With BLYP, we obtain for a (10-10)-oriented surface of Ca2MgRh3 (P6_3/mmc, No. 194) (9.5 Å film) (remark: doubtful: it includes the strain energy of another functional's geometry) a surface energy σ of 1.0 J m⁻². With SevenNet-l3i5+D3(BJ) (machine-learned potential), we obtain for lead dioxide (I4/m, No. 87) a V/N of 18 Å^3/atom. When PbO2 (P42/mnm) is measured, the volume is 13.88 Å³/atom (diffraction). With HSE06 hybrid DFT, we obtain for silver replacing niobium (site 2 of 2) in triclinic niobium trisulfide (1 in 8) (remark: doubtful) a calculated max. energy gap near E_F of 0.616 eV and a calculated energy separation between the highest filled and lowest empty states of 0.616 eV. Experimentally, undoped NbS3 (P-1) has a band gap of 1.0 eV (photoconduction edge). With HSE06 hybrid DFT, we obtain for a neutral vacancy on the hafnium sublattice in HfTi2N3 (P4/nmm, No. 129) (48-atom cell) a density of states within about 0.4 eV of the Fermi energy of 0.272 states/eV per atom.